Compound  Symmetry  System  Method  Remark  Result  measured
GaB2N3  Cmcm  on the lattice of AlB2N3  TPSS  -  mean electron mass 0.49 electron masses  -
Sc₂InGaN₄  Fmmm  -  r2SCAN meta-GGA  doubtful: it includes the strain energy of another functional's geometry  energy relative to the Pmm2 order 4.267 meV/atom  -
VFeP  F-43m  -  PET-OMat-S (machine-learned potential)  -  bulk modulus 205 GPa  -
Mg₅CdO₆  C2/m  +0.75% (001) biaxial strain  DFT (PBEsol)  -  calculated smallest direct gap 2.792 eV  -
CsSnCl₂Br  P4/mmm  +2% (001) biaxial strain  PET-OMAD-S (machine-learned potential)  -  energy relative to the unstrained cell 5.130 meV/atom; mean in-plane stress, positive in tension 1.117 GPa  -
NbWSe₄  P-6m2  ε_biax = -3.6% in the (0001) plane, all other strains zero  PBE+D3(BJ)  -  mean distance to the nearest neighbour 2.540 Å; shortest distance from W to its first shell of neighbours 2.523 Å; longest distance from W to its first shell of neighbours 2.523 Å  -
ordered In₀.₇₅Ga₀.₂₅N  R3m  -  DFT (PBEsol)  -  lattice constant a 3.439 Å; lattice constant c 33.87 Å; density 6.751 g/cm³; mean distance to the nearest neighbour 2.073 Å  -
Ge  Cmcm  -  DFT-LDA  without LO-TO splitting  top optical phonon 309 cm⁻¹  Ge (Fd-3m): highest zone-centre phonon 300 cm⁻¹ (at room temperature, by Raman spectroscopy, on intrinsic Ge)